Computed values

AlB2-type TaB2 in No. 191, ε_[11-20] = -2.4%, uniaxial | PBEsol | N(E) within ~0.2 eV of EF 0.331 states/eV per atom | Fermi velocity averaged over the Fermi surface 8.789 10⁵ m/s | isotropically averaged Drude plasma energy 9.297 eV | ρ0λ averaged over transport directions 5.691 10⁻¹⁶ Ω m² | energy relative to the unstrained structure 8.886 meV/atom | applied uniaxial stress (σ > 0 for tension) -13.42 GPa
L12 AuCu3, at a pressure of 12 GPa | PBEsol | volume per atom 12.0 Å³/atom; vs measured: AuCu3 (Pm-3m) at ambient pressure: volume 13.08 Å³/atom (diffraction)
CaZn2Sb2 in P-3m1, at 1.5 GPa | r2SCAN | theoretical energy gap 0.17 eV; vs measured: CaZn2Sb2 (P-3m1) at ambient pressure: band gap 0.26 eV (polycrystal, thermal gap from the Seebeck maximum)
CsCl-type LaAg | WC | N(E) within ~0.2 eV of EF 1.066 states/eV per atom | Fermi velocity averaged over the Fermi surface 4.702 10⁵ m/s
tetragonal Al2BP3 in No. 119, ε_[100] = +0.5%, uniaxial | r2SCAN | hole eff. mass (directional harmonic avg.) 0.346 m₀
Mo, (001) in-plane biaxial strain of +0.8% | r2SCAN | volume per atom 15.8 Å³/atom; vs measured: unstrained Mo (Im-3m): volume 15.57 Å³/atom (diffraction)
orthorhombic Sr2PbO3 in No. 71 | PBE (remark: doubtful: it includes the strain energy of another functional's geometry) | enthalpy of formation -1.95 eV per atom
brucite MgH2O2 in P-3m1, +1% biaxial strain in the (0001) plane | PET-OMat-S+D3(BJ) (machine-learned potential) | energy relative to the unstrained structure 1.002 meV/atom | average in-plane stress (tensile positive) 1.988 GPa
AlB2-type VB2 in No. 191, at a pressure of 5 GPa | r2SCAN | ρ0λ within the basal plane 7.827 10⁻¹⁶ Ω m² | bulk resistivity × MFP, c direction 6.114 10⁻¹⁶ Ω m²
α-Sc, at a pressure of 2 GPa | LDA | volume per atom 21.9 Å³/atom; vs measured: Sc (P63/mmc) at ambient pressure: volume 24.97 Å³/atom (diffraction)
Li3Sb in Fm-3m, +1.6% biaxial strain in the (001) plane | MS2 | theoretical energy gap 0.79 eV; vs measured: unstrained Li3Sb (β, Fm-3m): band gap 1.25 eV
tetragonal Al3P2Sb in No. 119, (001) in-plane biaxial strain of +0.8% | PBE+D3 | volume per atom 23.5 Å³/atom
AuIn2 in Fm-3m | PBEsol | N(E) within ~0.2 eV of EF 0.342 states/eV per atom | Fermi velocity averaged over the Fermi surface 11.59 10⁵ m/s | isotropically averaged Drude plasma energy 7.357 eV | ρ0λ averaged over transport directions 11.28 10⁻¹⁶ Ω m²
antifluorite K2Se | LDA | theoretical energy gap 2.07 eV
CsCl-type TiRu, at a pressure of 9 GPa | PBEsol | N(E) within ~0.2 eV of EF 0.267 states/eV per atom | Fermi velocity averaged over the Fermi surface 6.984 10⁵ m/s | modulus of rigidity (Hill average) 130.2 GPa | Hill-averaged Young's modulus 337.0 GPa | C11 506.0 GPa | C12 155.5 GPa
Pb3CdTe4 in R-3m | PBEsol (remark: doubtful) | static relative permittivity 121.6